Simulation summary

According to r2SCAN+D4, LiLaOI₂ [No. 129] has a ρ_calc of 4.91 g/cm^3 and an energy above the lowest-energy combination of other phases of 41 meV/atom.

At the r²SCAN level, ThCo₂Si₂ [No. 139] shows a largest atomic magnetic moment of 0.82 μ_B, a magnetization of 0.22 T, a magnitude of the spin polarisation P at the Fermi energy of 12 % and an energy by which FM order is favored over the best competing order of 7 meV per magnetic atom.

At the r2SCAN+rVV10 level, SiAsCl [No. 31] shows a lowest optical phonon frequency at Γ of 40 1/cm and a wavenumber of the highest vibrational mode at the Brillouin zone center with TO–LO splitting of 580 1/cm.

According to r²SCAN, Y₂ScTc₂Si₃ [No. 63] has a volume per atom of 19.0 A^3/atom.

At the r2SCAN+rVV10 level, Li2GeWO6 [R3] shows a ρ_calc of 6.02 g/cm^3, an energy above the lowest-energy combination of other phases of 74 meV/atom and an E_coh per atom of 5.49 eV atom⁻¹.

According to r²SCAN, Ta₂O₅ [No. 82] has a net magnetization of 0.00 μB/atom.

According to vdW-DF3-opt2, CsNaAu₂Te₂ [No. 72] has a ρ_calc of 6.34 g/cm^3 and an energy above the lowest-energy combination of other phases of 44 meV/atom.

According to the Bethe-Salpeter equation (on r2SCAN's bands, from G0W0's gap), LiNO₃ [No. 167] (gap: G0W0) has a calculated first bright exciton energy (based on the G0W0 gap) of 5.36 eV.

According to r2SCAN, of the electrons alone, at long wavelengths, Na2MoO3S [P21/m] has a n_max − n_min of 0.118 and a RI of 1.755.

In experiments on Bi2S3 (Pnma), the band gap is 1.3 eV (298 K). According to HSE, Bi₂S₃ [No. 166] has a calculated bandgap energy of 1.34 eV.

According to HSE, Ca₂PdBr₆ [No. 12] has a calculated bandgap energy of 1.92 eV.

According to r2SCAN+rVV10, Cs₂NiI₄ [No. 123] has a ρ_calc of 4.07 g/cm^3, an energy above the lowest-energy combination of other phases of 150 meV/atom and an E_coh per atom of 2.78 eV atom⁻¹.

According to HSE, Cu₂CdSiO₄ [No. 21] has a net magnetization of 0.00 μB/atom.

Experiment gives ZnTe (cubic, point group -43m, F-43m) a refractive index of 3.06 (single crystal, at 589 nm). At the r2SCAN, of the electrons alone, at long wavelengths level, hexagonal ZnTe [No. 186] shows a RI of 2.766 and a n_max − n_min of 0.027.

Experimentally, LiZnN (antifluorite type, F-43m) has a density of 4.61 g/cm³. At the rev-vdW-DF2 level, LiZnN [P4/nmm] shows a ρ_calc of 4.64 g/cm^3.

According to a calculation of effective masses (r2SCAN on HSE06+D3's structure, without spin-orbit coupling), Hf₅Se₂S₁₃ [No. 11] has a mean hole effective mass m_h* of 0.89 m_0, an electron effective mass for density of states calculations of 2.48 m_0, an electron effective mass in the lightest direction of 0.07 m_0, an energy of the next band above the CBM at the same k-point, relative to the CBM of 0.00 eV, a hole DOS mass of 1.81 m_0 and a hole effective mass in the lightest direction of 0.42 m_0.

According to Boltzmann transport with scattering in proportion to the density of states (r2SCAN's bands fitted to HSE06's, with spin-orbit coupling), LiH [No. 194] (temperature: 600, bands: hse06, doping: 20) has a thermopower at 600 K for electron doping of 10²⁰ cm⁻³ in the DOS scattering model of -124 uV/K and a Seebeck coefficient at 600 K and a hole concentration of 10²⁰ cm⁻³ (scattering rate proportional to the DOS) of 166 uV/K.

At the r2SCAN+D4 level, AuHS [No. 12] shows an ε(0) of 5.9.

At the r²SCAN level, ThCr2Si2-type BaRu₂As₂ shows a r2SCAN electron-phonon resistivity at 300 K in the lowest-resistivity direction of 24.89 μΩ-cm, a ratio of the largest to the smallest principal resistivity calculated with r2SCAN of 1.63, a Ziman resistivity ρ_e-ph at T = 77 K (r²SCAN) of 4.89 μΩ-cm, a phonon-limited temperature coefficient of resistivity α (r2SCAN, 300 K) of 0.36 % per K, an electron transport lifetime τ_tr at 300 K (Drude model, r2SCAN) of 19.3 fs and a r2SCAN plasma frequency of 2.98 eV.

In experiments on ZrCl2 (phase not stated), the formation enthalpy is -502 kJ/mol, or -1.734 eV/atom (298.15 K). At the r2SCAN+D4 level, ZrCl₂ [No. 194] shows an E_form of -2.02 eV atom⁻¹.

At the optB86b-vdW level, LaPd2P2 [I4/mmm] shows a volume per atom of 17.5 A^3/atom.

According to evGW0 from r2SCAN, GaGeP [Pmn21] has a minimum direct band gap (evGW0) of 1.71 eV.

Experiment gives CsClO4 (F-43m) a volume of 21.01 Å³/atom (diffraction). At the r²SCAN level, barite-type CsClO₄ shows a volume per atom of 19.4 A^3/atom.

According to r²SCAN, YReB₄ [No. 55] has a ρ_calc of 8.51 g/cm^3, an energy above the lowest-energy combination of other phases of -17 meV/atom, an E_coh per atom of 6.71 eV atom⁻¹ and a N(E_F) of 0.26 per eV per atom.